Simulation summary

With PET-OMAD-S (machine-learned potential), we obtain for Ti2PbCaO6 in #99 a cell volume per atom of 12 Å3/atom.
With DFT-PBEsol, we obtain for AlGaInSb3 in #44 (biaxially strained by -1% in the (100) plane) a lowest q = 0 optical phonon frequency ν_opt (minus sign if imaginary) of 40.34 cm-1.
Calculations on Ru3WO8 in #10 with PET-MAD-S 1.6 (machine-learned potential) (remark: without LO-TO splitting) yield a highest phonon wavenumber at q = 0 (without LO–TO splitting) of 678 cm-1.
With revPBE, we obtain for Co3Lu2Si5 in #72 a cell volume per atom of 15 Å3/atom.
With PET-OMAD-S (machine-learned potential), we obtain for ferroelectric lithium niobate (-1.5% [11-20] uniaxial strain) (remark: without LO-TO splitting) a highest phonon wavenumber at q = 0 (without LO–TO splitting) of 866 cm-1. Experiment gives unstrained LiNbO3 (R-3) a highest zone-centre phonon of 738 cm⁻¹ (powder, Raman scattering).
Calculations on AlTa in #123 with SCAN yield a cell volume per atom of 16 Å3/atom.
With PET-OMat-S (machine-learned potential), we obtain for Al2CoRu in #123 (+2% [110] uniaxial strain) an E_strain of 3.613 meV/atom and an axial stress under uniaxial loading (tensile positive) of 4.456 GPa.
With DFT (LDA), we obtain for a 2D sheet of gallium telluride (biaxial in-plane strain ε = -2%) a CBM effective mass of 0.27 mₑ.
With DFT-PBE, we obtain for Ti2PbSrO6 in #107 (in the unit cell of BaSrTi2O6) (remark: without LO-TO splitting) a highest phonon wavenumber at q = 0 (without LO–TO splitting) of 782 cm-1.
Calculations on tetradymite-type Sb2SeTe2 in R-3m (+0.75% biaxial strain in the (0001) plane) with PBE+D3(BJ) yield a lowest q = 0 optical phonon frequency ν_opt (minus sign if imaginary) of 49.33 cm-1.
With DFT (LDA), we obtain for AgPO2H2 in #12 a theoretical energy gap of 1.9 eV.
With vdW-DF-C09, we obtain for Cd3SSe2 in #8 (-1.5% [001] uniaxial strain) a CBM effective mass of 0.08 mₑ.